Calculated properties

## cobalt zirconium silicide (Co6ZrSi4) [P-6m2]
PET-OMat-S (machine-learned potential) results
remark: without LO-TO splitting
highest zone-center phonon: 445 cm-1

## C6H18SSi2 [C2/c], at p = 6 GPa
HSE06+D3 results
calculated smallest direct gap: 6.199 eV

## Hf-Ti-Sn compound HfTi5Sn4 [P4/m]
DFT (PBEsol) results
calculated band gap: 0.0 eV

## BiSb5Se6Te3 [P3m1]
B1WC results
calculated smallest direct gap: 1.069 eV

## FeNi5Au2N2 [I4/mmm]
DFT (r2SCAN) results
volume: 11 Å³/atom

## tungsten titanium iridium oxide (WTiIr2O8) [Cmm2], (100) in-plane biaxial strain of +0.5%
PET-OMat-S (machine-learned potential) results
energy relative to the unstrained cell: 0.884 meV/atom
mean in-plane stress, positive in tension: 2.485 GPa

## Mg7S2Se2Te3 [R3m], (11-20) in-plane biaxial strain of -1.5%
DFT (PBEsol) results
energy relative to the unstrained cell: 2.737 meV/atom
mean in-plane stress, positive in tension: -1.013 GPa

## L12 VPd3, (001) in-plane biaxial strain of -1%
DFT (r2SCAN) results
volume: 14 Å³/atom
measured: unstrained VPd3 (I4/mmm): volume 14.34 Å³/atom (diffraction)

## cobalt iridium silicide (Co3Ir2Si5) [P4/mmm]
PET-OMat-S (machine-learned potential) results
formation energy: -0.4 eV/atom

## barium strontium iron selenide (Ba2SrFeSe6) [I4/m]
hybrid DFT (HSE06) results
magnetic moment: 0.4 μB/atom

## In4BAs4Sb [R3m]
DFT (r2SCAN) results
density of states within about 0.2 eV of the Fermi level: 0.066 states/eV per atom

## Al3BP3Sb [Amm2]
LAK results
hole mass (harmonic mean over directions): 0.295 m_e

## potassium rubidium lanthanum oxide (KRbLa2O4) [P-6m2]
MACE-MPA-0 (machine-learned potential) results
bulk modulus: 63 GPa

## iron boride (FeB) [Cmcm]
DFT (LDA) results
density of states within about 0.2 eV of the Fermi level: 0.847 states/eV per atom
mean Fermi velocity: 2.345 10⁵ m/s
spin polarisation near the Fermi level: -59.75 %
largest spin moment on one atom: 1.107 μB
magnetocrystalline anisotropy (positive for an easy axis): 0.022 meV/atom
magnetocrystalline anisotropy per volume (positive for an easy axis): 0.449 MJ/m³
measured: FeB (Pnma): ordered moment 1.1 μB (for Fe, 4 K, magnetisation), magnetic anisotropy constant 0.4 MJ/m³ (an effective constant for the orthorhombic crystal, at room temperature)

## BaSrTi2Sn4O12 [I4mm], (001) plane strained biaxially by +2%, remaining dimensions unchanged
M06-2X results
calculated band gap: 5.3 eV

## platinum germanide (PtGe) [P6_3/mmc], keeping the ZrGe lattice
TM results
remark: doubtful
mean Fermi velocity: 6.864 10⁵ m/s

## In2AlP2As [P3m1]
PET-OMAD-S (machine-learned potential) results
formation energy: -0.3 eV/atom

## Mn-Fe-Co-Ni compound Mn2Fe2CoNi3 [Fmmm]
PET-OMat-S (machine-learned potential) results
Poisson's ratio (Hill average): 0.227
longitudinal speed of sound in a polycrystal: 5.211 km/s
transverse speed of sound in a polycrystal: 3.098 km/s
elastic Debye temperature: 459.9 K

## Ti4Ir2Si3Ge [Immm]
DFT (r2SCAN) results
volume: 15 Å³/atom

## Y-Al compound YAl [Cmcm]
BEEF-vdW results
density of states within about 0.2 eV of the Fermi level: 1.118 states/eV per atom
mean Fermi velocity: 2.788 10⁵ m/s

## Ta-Nb-V-Cr compound TaNbV2Cr2 [Imm2]
DFT (r2SCAN) results
density of states within about 0.2 eV of the Fermi level: 0.452 states/eV per atom

## α-O [C2/m], (100) plane strained biaxially by -4.5%, remaining dimensions unchanged
HSE06+D3(BJ) results
remark: doubtful: the cells may differ in a second way, such as a distortion that only some of them made, so their differences needn't come from the stated change
hole mass (harmonic mean over directions): 3.338 m_e

## C [Fd-3m]
DFT (PBEsol) results
calculated smallest direct gap: 5.562 eV
measured: smallest direct gap 7.2 eV (diamond, 298 K)

## niobium vanadium boride (NbVB2) [P-1]
rVV10 results
density of states within about 0.4 eV of the Fermi level: 0.311 states/eV per atom